Simulation summary

Calculations on the (110) surface of FePtGa2 (space group P4/mmm) (8.4 Å film) with PW91 (remark: doubtful: it includes the strain energy of another functional's geometry) yield a γ_surf of 1.10 J/m^2.
Calculations on the (10-10) surface of Zr3CN2 (space group P-3m1) (5.6 Å film) with DFT-LDA yield a mean density of states in a window of roughly ±0.2 eV centred on EF of 0.500 states/eV per atom.
In the lab, bulk W3Re (A15, Pm-3n) shows a band gap of 0 eV (a metal, no gap). Calculations on the (010) facet of W₃Re (space group Immm, no. 71) (film 4.4 angstroms in thickness) with GGA-PBEsol yield a computed energy gap of 0.00 eV.
Calculations on cubic BaPbO3 (space group Pm-3m) with r²SCAN (remark: doubtful) yield a mean density of states in a window of roughly ±0.4 eV centred on EF of 0.082 states/eV per atom.
With PBE+SOC, we obtain for the (112̄0) facet of Ga₂AlP₃ (space group P3m1, no. 156) (film 7.7 angstroms in thickness) an electron affinity χ of 4.25 eV.
With GGA-PBE, we obtain for P(C) (next to 3 Hf and 3 W) in Hf₃WAl₂C₂ (space group P3m1, no. 156) (1/8 substitution) a mean density of states in a window of roughly ±0.4 eV centred on EF of 0.335 states/eV per atom.
With SevenNet-0 (machine-learned potential), we obtain for HfPtBi (space group I4mm, no. 107) (remark: without LO-TO splitting) a maximum zone-center phonon frequency (no LO-TO splitting) of 137 cm^-1.
In the lab, In0.5Al0.5P (alloy, F-43m) shows a smallest direct gap of 2.69 eV (film, 5 K). With PBEsol+D3(BJ), we obtain for CuPt-ordered In₀.₅Al₀.₅P (space group R3m, no. 160) a computed largest gap near EF of 1.275 eV and a computed gap between the highest occupied and lowest unoccupied levels of 1.275 eV.
With DFT-LDA, we obtain for V(N)× (site 2 of 2) in a sheet of Ti₂N₂FBr (24 atoms per supercell) (remark: doubtful) a vacuum work function of 5.78 eV.
With GGA-PBEsol, we obtain for ordered GeSe₁.₅S₀.₅ (space group C2, no. 5) an E_f of -0.25 eV per atom.
Calculations on Ba₂Ca₂LiMg₃Zn₄ (space group Pm, no. 6) with SevenNet-0 (machine-learned potential) yield an E_f of -0.15 eV per atom.
Calculations on O(N) (site 2 of 3) in B₆N₅P (space group R3, no. 146) (1/20 substitution) with r²SCAN yield a net spin magnetic moment per cell of 0.999 μB.
With GFN1-xTB (tight binding), we obtain for SnPbGe2Si20 (space group P1) a transverse sound velocity vt of the polycrystalline aggregate of 3.553 km/s and a θD from elastic constants of 413.2 K.
With r²SCAN, we obtain for Bi(Te) in HfZrSe₃Te (space group P3m1, no. 156) (1/4 substitution) (remark: doubtful: it includes the strain energy of another functional's geometry) a substitution energy E_sub of 1.78 eV.
Calculations on the (100) facet of Hf₂Al₃ (space group Fdd2, no. 43) (film 4.7 angstroms in thickness) with GGA-PBEsol yield a γ_surf of 1.88 J/m^2.
With GGA-PBE, we obtain for the (112̄0) facet of In₅NP₂As₂ (space group R3m, no. 160) (film 8.3 angstroms in thickness) an electron affinity χ of 4.42 eV.
With GGA-PBEsol, we obtain for V(Si)× in Si (32 atoms per supercell) (remark: doubtful: the moment doesn't fit the electron count, so bands are partly filled on this k-mesh) a computed gap between the highest occupied and lowest unoccupied levels of 0.000 eV.
With PET-OMat-S (machine-learned potential), we obtain for Sb(S) (site 1 of 3) in WMoS₃Te (space group P6̄m2, no. 187) (1/18 substitution) (remark: doubtful: it includes the strain energy of another functional's geometry) a substitution energy E_sub of 2.06 eV.
With PET-OMAD-S (machine-learned potential), we obtain for the (010) surface of MgAgN (space group Pnma) (5.4 Å film) a γ_surf of 1.21 J/m^2.
With MACE-MPA-0 (machine-learned potential), we obtain for Cs₃Cu₂AuZr₃N₆ (space group C222, no. 21) a highest zone-center phonon frequency of the computed cell of 549.6 cm^-1.
Calculations on Sr₄Sn₂BiSbP₄ (space group I4mm, no. 107) with PET-OMat-S (machine-learned potential) yield a volume per atom of 29.7 Å3/atom.
With PBE0, we obtain for Sr₂ZrTiO₆ (space group Amm2, no. 38) a computed energy gap of 5.17 eV.
Calculations on a sheet of NbMoS4 (space group Cm) (2 layers) with DFT-LDA yield a mean density of states in a window of roughly ±0.2 eV centred on EF of 0.499 states/eV per atom.
With r²SCAN, we obtain for Hf(Li) in LiGa₃ (space group Pm3̄m, no. 221) (1/8 substitution) a lattice parameter a of 4.006 Å, an average distance from the dopant site to its 12 nearest neighbors of 2.885 Å and a per-atom volume change ΔV/V0 of 0.225 %.